First-principles data

Formula  Symmetry  Method  Remark  Highest-frequency Γ mode without LO–TO splitting [cm^-1]  experiment
Rb2NpO2Br4  C2/m  r2SCAN+rVV10  has imaginary modes; without LO-TO splitting  944  -
Pb2ZnF6  P42/ncm  r2SCAN  has imaginary modes; without LO-TO splitting  510  -
Mn2O(PO4)  Pnma  r2SCAN+U  without LO-TO splitting  1164  -
Mg2SnSiN4  I-42m  r2SCAN  without LO-TO splitting  779  -
Ag2MgTiSe4  I-4  r2SCAN+rVV10  without LO-TO splitting  326  -
BiIn3S6  P21/m  r2SCAN+rVV10  without LO-TO splitting  351  -
Ti5CuSb3  P63/mcm  r2SCAN  without LO-TO splitting  306  -
SnV3O8  P1  r2SCAN+U  without LO-TO splitting  797  -
famatinite Cu3SbS4  I-42m  r2SCAN  without LO-TO splitting  315  Cu3SbS4 (I-42m): highest zone-centre phonon = 344 cm⁻¹ (film, Raman)
Sr3YRhO6  R-3c  r2SCAN  without LO-TO splitting  578  -
AgAuF6  P312  r2SCAN  without LO-TO splitting  585  -
MgMnGa4Se8  P-4  r2SCAN+rVV10  without LO-TO splitting  307  -
Ruddlesden–Popper NaSmTiO4  P4/nmm  r2SCAN  without LO-TO splitting  901  -
GeNb2O6  R3  r2SCAN  without LO-TO splitting  959  -
In2GeTe4  I-4  r2SCAN+rVV10  without LO-TO splitting  170  -
Ga2Al4O9  P-3c1  r2SCAN  without LO-TO splitting  820  -